First-principles data

| Crystal | Space group | System | lab value | Theory | Remark | Theoretical electronic band gap [eV] |
|---|---|---|---|---|---|---|
| ordered Ga1.5Al0.5NAs | Pm | - | - | hybrid DFT (HSE06) | - | 0.00 |
| tetragonal InTe | - | -2.4% biaxial strain in the (100) plane | unstrained InTe (I4/mcm): band gap 0.22 eV (polycrystal, optical absorption) | WC | - | 0.00 |
| YSc2In2N5 | R3m | - | - | DFT (PBEsol) | - | 0.66 |
| Cs2MnBr4 | I4/mmm | - | - | hybrid DFT (HSE06) | not the ground state | 3.72 |
| ZnAu2Ga | P63/mmc | - | - | hybrid DFT (HSE06) | - | 0.00 |
| CS2 | P63/mmc | - | - | DFT (LDA) | - | 0.00 |
| ordered Mo0.5W0.5O3 | P4mm | -2.4% uniaxial strain along [110] | - | GW (G0W0 from PBE) | - | 0.95 |
| ordered In0.25Ga0.25Al0.5N | P3m1 | - | - | GW (G0W0 from HSE06) | - | 2.76 |
| BeCu2SiSe4 | Fmm2 | - | - | hybrid DFT (HSE06) | - | 1.73 |
| LiCdInTe2Se | Cm | - | - | hybrid DFT (HSE06) | - | 1.98 |
| Rb2SnBrI3 | I4mm | - | - | DFT (PBEsol) | - | 0.80 |
| K3TaSe3Te | Cmc21 | - | - | HSE12s | - | 2.51 |
| Pb2TiBiSe6 | R-3 | - | - | MS1 | - | 0.00 |
| VS | F-43m | - | - | hybrid DFT (HSE06) | - | 0.00 |
| Ir7RhNi2 | P3m1 | +3% uniaxial strain along [0001], other dimensions held | - | hybrid DFT (HSE06) | - | 0.00 |
| NbGeO4 | Cmmm | -1% biaxial strain in the (001) plane | - | hybrid DFT (HSE06) | - | 0.00 |